First-principles data

rev-vdW-DF2 gives MoTiSnTe6 in #8 a lattice constant a of 14.69 Å, a length of lattice vector b of 3.734 Å, a c of 9.218 Å, a theoretical density of 6.927 g cm⁻³, a mean distance to the closest neighbouring atom of 2.780 Å and a lattice parameter β (conventional cell) of 102.9 °.
PBE gives Fe2SmBSi in #63 a lattice constant a of 3.917 Å, a length of lattice vector b of 10.48 Å and a c of 6.917 Å.
rev-vdW-DF2 gives CuCoTe3 in #12 (under biaxial strain of +1% in the (001) plane) a lattice constant a of 6.775 Å, a length of lattice vector b of 3.916 Å, a c of 16.88 Å, a theoretical density of 7.565 g cm⁻³, a mean distance to the closest neighbouring atom of 2.588 Å and a shortest center-to-vertex distance in the Co coordination polyhedron of 2.367 Å.
PBE+D3(BJ) gives Ga3InTe2Se2 in #156 (under biaxial strain of -0.8% in the (0001) plane) a lattice constant a of 3.960 Å, a c of 16.57 Å, a theoretical density of 5.438 g cm⁻³, a mean distance to the closest neighbouring atom of 2.574 Å, a shortest center-to-vertex distance in the In coordination polyhedron of 2.609 Å and a maximum first-shell bond length around indium of 2.645 Å.
rev-vdW-DF2 predicts that SSeI4 in #65 (P = 2 GPa) has a lattice constant a of 10.48 Å, a length of lattice vector b of 10.60 Å, a c of 3.744 Å, a theoretical density of 4.939 g cm⁻³, a mean distance to the closest neighbouring atom of 2.758 Å and a shortest center-to-vertex distance in the I coordination polyhedron of 2.715 Å.
PBEsol predicts that NbP in I41md (+0.5% biaxial strain in the (001) plane) has a lattice constant a of 3.335 Å, a c of 11.22 Å, a theoretical density of 6.590 g cm⁻³, a mean distance to the closest neighbouring atom of 2.519 Å, a shortest center-to-vertex distance in the P coordination polyhedron of 2.519 Å and a maximum first-shell bond length around phosphorus of 2.531 Å. Experimentally, unstrained NbP (I41md) has a = 3.334, c = 11.373 Å (single crystal, single-crystal X-ray diffraction). Experimentally, unstrained NbP (tetragonal, I41md) has a density of 6.5 g/cm³ (298 K).
PBEsol predicts that CPb3 in #115 (under biaxial strain of +1% in the (001) plane) has a lattice constant a of 3.598 Å, a c of 8.409 Å, a theoretical density of 9.664 g cm⁻³, a mean distance to the closest neighbouring atom of 2.541 Å, a shortest center-to-vertex distance in the C coordination polyhedron of 2.275 Å and a maximum first-shell bond length around carbon of 2.275 Å.
rev-vdW-DF2 gives BN in #187 (+3% [11-20] uniaxial strain) a lattice constant a of 2.518 Å, a c of 6.475 Å, a theoretical density of 2.279 g cm⁻³, a mean distance to the closest neighbouring atom of 1.450 Å, a shortest center-to-vertex distance in the B coordination polyhedron of 1.450 Å and a maximum first-shell bond length around boron of 1.475 Å. When unstrained BN (cubic (cBN), F-43m) is measured, the density is 3.43 g/cm³ (293 K). When unstrained BN (α-BN, graphite type, P-6m2) is measured, a = 2.504, c = 6.674 Å.
PBE predicts that FeCoB2 in Amm2 (-2% uniaxial strain along [100]) has a lattice constant a of 2.942 Å, a length of lattice vector b of 2.896 Å, a c of 7.353 Å, a theoretical density of 7.231 g cm⁻³, a mean distance to the closest neighbouring atom of 1.964 Å and a shortest center-to-vertex distance in the B coordination polyhedron of 1.816 Å.
rev-vdW-DF2 predicts that Sc2Ge2Te5 in P-3m1 (-3.6% uniaxial strain along [0001]) has a lattice constant a of 4.206 Å, a c of 16.45 Å, a theoretical density of 5.754 g cm⁻³, a mean distance to the closest neighbouring atom of 2.909 Å, a shortest center-to-vertex distance in the Ge coordination polyhedron of 2.952 Å and a maximum first-shell bond length around germanium of 2.983 Å.
LDA gives Bi3Al3N8 in #174 (P = 15 GPa) a lattice constant a of 7.984 Å, a c of 3.225 Å, a theoretical density of 7.647 g cm⁻³ and a mean distance to the closest neighbouring atom of 1.883 Å.
PBEsol predicts that TiHfSr2O6 in #38 (under biaxial strain of -0.8% in the (010) plane) has a lattice constant a of 7.857 Å, a length of lattice vector b of 5.726 Å, a c of 5.692 Å, a theoretical density of 6.454 g cm⁻³, a mean distance to the closest neighbouring atom of 2.067 Å and a shortest center-to-vertex distance in the Sr coordination polyhedron of 2.634 Å.
PBEsol predicts that HfSiO4 in #5 (P = 4 GPa) has a lattice constant a of 5.571 Å, a length of lattice vector b of 9.271 Å, a c of 6.441 Å, a theoretical density of 5.421 g cm⁻³, a mean distance to the closest neighbouring atom of 1.705 Å and an average nearest-neighbor distance at the 4-coordinate Hf site of 2.005 Å. Experiment gives HfSiO4 (zircon type (hafnon), I41/amd) at ambient pressure a density of 6.95 g/cm³ (synthetic).
PBE gives hexagonal Ta2N in #162 a lattice constant a of 5.316 Å, a c of 4.961 Å, a theoretical density of 15.43 g cm⁻³, a mean distance to the closest neighbouring atom of 2.157 Å, a shortest center-to-vertex distance in the Ta coordination polyhedron of 2.153 Å and a maximum first-shell bond length around tantalum of 2.172 Å. Measurements on it find a = 5.285, c = 4.919 Å. Measurements on Ta2N (P63/mmc) find a density of 15.6 g/cm³ (300 K, bulk material).
PBEsol predicts that ordered Ta0.2Nb0.8N in #166 (P = 4 GPa) has a lattice constant a of 3.086 Å, a c of 37.74 Å, a theoretical density of 9.963 g cm⁻³, a mean distance to the closest neighbouring atom of 2.174 Å, a shortest center-to-vertex distance in the Ta coordination polyhedron of 2.162 Å and a maximum first-shell bond length around tantalum of 2.162 Å.
PBEsol predicts that stishovite (SiO2) in P42/mnm has a lattice constant a of 4.194 Å, a c of 2.683 Å, a theoretical density of 4.228 g cm⁻³, a mean distance to the closest neighbouring atom of 1.768 Å and a minimum pair distance r_min around Si sites of 1.768 Å. In experiments on it, a = 4.179, c = 2.665 Å (powder) and the density is 4.3 g/cm³ (stishovite, approximate value).
rev-vdW-DF2 predicts that WPbS2Se2 in #10 (+0.8% [001] uniaxial strain) has a lattice constant a of 5.643 Å, a length of lattice vector b of 3.372 Å, a c of 7.336 Å, a theoretical density of 7.367 g cm⁻³, a mean distance to the closest neighbouring atom of 2.527 Å and a shortest center-to-vertex distance in the W coordination polyhedron of 2.420 Å.
PBE gives ordered Zr0.5Ti0.5H in #47 (under biaxial strain of -1% in the (010) plane) a lattice constant a of 3.038 Å, a length of lattice vector b of 3.176 Å, a c of 4.751 Å, a theoretical density of 5.111 g cm⁻³, a mean distance to the closest neighbouring atom of 1.919 Å and a shortest center-to-vertex distance in the Ti coordination polyhedron of 1.881 Å.
PBEsol predicts that Ti2SnSr3O9 in #65 has a lattice constant a of 5.584 Å, a length of lattice vector b of 16.76 Å, a c of 3.962 Å, a theoretical density of 5.564 g cm⁻³, a mean distance to the closest neighbouring atom of 2.099 Å and a shortest center-to-vertex distance in the Ti coordination polyhedron of 1.927 Å.
PBEsol predicts that TaLiO3 in #63 has a lattice constant a of 6.589 Å, a length of lattice vector b of 7.528 Å, a c of 5.635 Å, a theoretical density of 5.606 g cm⁻³, a mean distance to the closest neighbouring atom of 1.903 Å and a minimum pair distance r_min around Ta sites of 1.795 Å. When TaLiO3 (3m, R3c) is measured, the density is 7.45 g/cm³ (single crystal).
PBE+D3(BJ) predicts that Bi2Te3 in R-3m (+1.5% biaxial strain in the (0001) plane) has a lattice constant a of 4.450 Å, a c of 29.64 Å, a theoretical density of 7.848 g cm⁻³, a mean distance to the closest neighbouring atom of 3.115 Å, a shortest center-to-vertex distance in the Bi coordination polyhedron of 3.081 Å and a maximum first-shell bond length around bismuth of 3.250 Å. Experiment gives unstrained Bi2Te3 (R-3m) a density of 7.8587 g/cm³ (slightly Bi-rich). Experiment gives unstrained Bi2Te3 (trigonal, R-3m) a = 4.38 Å.
PBE gives Al2ScInO6 in #14 (under biaxial strain of -0.5% in the (001) plane) a lattice constant a of 8.468 Å, a length of lattice vector b of 5.111 Å, a c of 5.172 Å, a theoretical density of 4.602 g cm⁻³, a mean distance to the closest neighbouring atom of 1.850 Å and a shortest center-to-vertex distance in the O coordination polyhedron of 1.775 Å.
PBE gives Ga4InP3As2 in #160 (+1% [0001] uniaxial strain) a lattice constant a of 4.011 Å, a c of 50.01 Å, a theoretical density of 4.551 g cm⁻³, a mean distance to the closest neighbouring atom of 2.446 Å, a shortest center-to-vertex distance in the P coordination polyhedron of 2.401 Å and a maximum first-shell bond length around phosphorus of 2.585 Å.
PBEsol predicts that AgY2KO4 in #12 (under biaxial strain of -0.8% in the (010) plane) has a lattice constant a of 11.69 Å, a length of lattice vector b of 3.445 Å, a c of 5.919 Å, a theoretical density of 5.503 g cm⁻³, a mean distance to the closest neighbouring atom of 2.338 Å and a shortest center-to-vertex distance in the Ag coordination polyhedron of 2.625 Å.